Computed values

DFT (r2SCAN) gives Ge2 Li7 [P-3m1] a formation energy of -0.4 eV per atom.
r²SCAN+rVV10 gives Al1 I1 S1 [Pca2$_1$] a formation energy of -1.0 eV per atom.
r²SCAN+rVV10 gives Al2 Ca1 P2 [R-3m] a formation energy of -0.9 eV per atom.
DFT (r2SCAN) predicts that Al1 N5 Zr4 [P3m1] has a formation energy of -1.7 eV per atom.
r²SCAN+rVV10 predicts that O11 Se2 Ta2 [R-3m] has a formation energy of -1.8 eV per atom.
DFT (r2SCAN) predicts that TiGa2 [Cmcm] has a formation energy of -0.4 eV per atom.
DFT (r2SCAN) gives Ba1 La1 O9 Rb1 Ti3 [Cm] a formation energy of -3.3 eV per atom.
DFT (r2SCAN) gives O6 Te1 Tl2 Zr1 [Fm-3m] a formation energy of -1.7 eV per atom.
DFT (r2SCAN) gives KCuMnS2 [I-4m2] a formation energy of -1.0 eV per atom.
hybrid DFT (HSE06) gives buetschliite (K$_2$Ca(CO$_3$)$_2$) a formation energy of -2.1 eV per atom.
DFT-PBEsol predicts that Mg2Ga2Al [P4/mbm] has a formation energy of -0.1 eV per atom.
DFT (r2SCAN) predicts that tetradymite Bi$_2$Te$_2$S has a formation energy of -0.3 eV per atom.
DFT-PBEsol gives Ge1 Zr3 [Cmcm] a formation energy of -0.5 eV per atom.
DFT-PBEsol predicts that LiGa2VN4 [I-42m] has a formation energy of -0.7 eV per atom.
DFT (r2SCAN) gives Al3 B4 N1 [R3m] a formation energy of -0.3 eV per atom.
r²SCAN+rVV10 predicts that Ac1 S1 Te2 [Cmcm] has a formation energy of -1.5 eV per atom.
r²SCAN+rVV10 predicts that Ac1 Sb1 Te1 [P4/nmm] has a formation energy of -1.5 eV per atom.
DFT (r2SCAN) predicts that Ba2 Mg1 Si1 [P4/nmm] has a formation energy of -0.3 eV per atom.
In experiments on Al1 N1 (P63mc), the formation enthalpy is -318 kJ/mol (298 K, Kubaschewski thermochemical tables). hybrid DFT (HSE06) predicts that Al1 N1 [P6$_3$/mmc] has a formation energy of -1.3 eV per atom.
DFT (r2SCAN) gives BaSrTe2S6 [R3] a formation energy of -1.0 eV per atom.
In the lab, IrGa (Pm-3m) shows a formation enthalpy of -86.6 kJ/mol (298 K, direct synthesis calorimetry). DFT (r2SCAN) predicts that CsCl-type IrGa [Pm-3m] has a formation energy of -0.4 eV per atom.
rev-vdW-DF2 gives Be2 Br6 Sr1 [C2/m] a formation energy of -1.4 eV per atom.
DFT (r2SCAN) predicts that Ge1 S2 Sr1 [P2$_1$] has a formation energy of -1.4 eV per atom.
r²SCAN+rVV10 gives C1 N1 O3 Ta1 [C2] a formation energy of -1.3 eV per atom.